DFT results

Calculations on AlAuFeTa (space group F-43m) with DFT-LDA (remark: not the ground state) yield a mean atomic volume of 14.7 Å3/atom.
Calculations on Zn2MgS3 (space group P3m1) with DFT-LDA yield a mean atomic volume of 19.6 Å3/atom.
Calculations on L10 NiFe (space group P4/mmm) (+1.5% uniaxial strain along [100]) with HSE06 hybrid DFT yield a mean atomic volume of 12.0 Å3/atom. Experimentally, unstrained NiFe (P4/mmm) has a volume of 11.49 Å³/atom (diffraction).
With r2SCAN meta-GGA, we obtain for KHBrI (space group Pm) a mean atomic volume of 38.7 Å3/atom.
Calculations on scheelite WSrO4 (space group I41/a) with PET-OMat-S (machine-learned potential) yield a mean atomic volume of 15.3 Å3/atom.
With HSE06 hybrid DFT, we obtain for Al3CuSc2 (space group P-6m2) a mean atomic volume of 17.8 Å3/atom.
With r²SCAN-L, we obtain for Ti2Zr3Zn (space group P4/mmm) a mean atomic volume of 19.8 Å3/atom.
With HISS, we obtain for In2CdAu9 (space group P-3m1) a mean atomic volume of 18.2 Å3/atom.
With r²SCAN-L, we obtain for PdRuHf2 (space group Fm-3m) a mean atomic volume of 17.6 Å3/atom.
With DFT (PBEsol), we obtain for SnGe2 (space group Imm2) a mean atomic volume of 26.6 Å3/atom.
With PET-MAD-S 1.6 (machine-learned potential), we obtain for WSc5YO12 (space group P1) a mean atomic volume of 11.7 Å3/atom.
With DFT (PBEsol), we obtain for Al2AgAu (space group P4/mmm) a mean atomic volume of 16.2 Å3/atom.
With r²SCAN+SOC, we obtain for NiAs-type NbS (space group P63/mmc) a mean atomic volume of 15.6 Å3/atom. Measurements on it find a volume of 15.42 Å³/atom (diffraction).
With HSE12s, we obtain for Ir5Mo (space group Cmmm) (at a pressure of 12 GPa) a mean atomic volume of 13.6 Å3/atom.
With rSCAN, we obtain for Ba3SSe2 (space group P-3m1) a mean atomic volume of 35.7 Å3/atom.
Calculations on AlIr2TaCa (space group I-4m2) with r²SCAN+D3(BJ) yield a mean atomic volume of 19.0 Å3/atom.
Calculations on RuPtO4 (space group Cmmm) (+2.4% biaxial strain in the (001) plane) with MS1 yield a mean atomic volume of 11.1 Å3/atom.
Calculations on Hf5TiMo2Ga4 (space group Cm) with DFT (PBEsol) yield a mean atomic volume of 17.3 Å3/atom.
Calculations on La2Cd2Sb2N (space group I4/mmm) with PET-OMAD-S (machine-learned potential) yield a mean atomic volume of 24.8 Å3/atom.
With DFT (PBEsol), we obtain for SnZrScN (space group P-6m2) a mean atomic volume of 16.6 Å3/atom.
With PET-MAD-S 1.6 (machine-learned potential), we obtain for Sc2InAl2N5 (space group R-3m) (-2.4% biaxial strain in the (0001) plane) a mean atomic volume of 9.9 Å3/atom.
With DFT (PBEsol), we obtain for Al2Sc6NO (space group Fm-3m) a mean atomic volume of 16.5 Å3/atom.
Calculations on ZrHf2GeO8 (space group C222) with SCAN+rVV10 yield a mean atomic volume of 12.9 Å3/atom.
With PET-OMAD-S (machine-learned potential), we obtain for RhMo2Nb2Ta (space group I4mm) a mean atomic volume of 16.1 Å3/atom.
Calculations on TaNb2 (space group C2/m) (+0.5% [100] uniaxial strain) with rev-vdW-DF2 yield a mean atomic volume of 17.9 Å3/atom.
With AM05, we obtain for In2PBi (space group I-42d) a mean atomic volume of 31.2 Å3/atom.
Calculations on MgBaB2O5 (space group C2) (+0.5% (100) biaxial strain) with HSE06 hybrid DFT yield a mean atomic volume of 13.4 Å3/atom.
With DFT (PBEsol), we obtain for Fe3Co4Ge (space group P4/mmm) a mean atomic volume of 11.1 Å3/atom.
With optB86b-vdW, we obtain for ordered In0.5Al0.5P0.5As0.5 (space group R3m) (at a pressure of 2 GPa) a mean atomic volume of 23.8 Å3/atom.
With PET-OMat-S (machine-learned potential), we obtain for K2Tl3InBr6 (space group C2) a mean atomic volume of 38.3 Å3/atom.
With r2SCAN meta-GGA, we obtain for Pb2BeMgP4 (space group I-4) a mean atomic volume of 23.5 Å3/atom.
With DFT (PBEsol), we obtain for Ni4AuPdRh2Ge4 (space group I4mm) (+1.6% (001) biaxial strain) a mean atomic volume of 13.5 Å3/atom.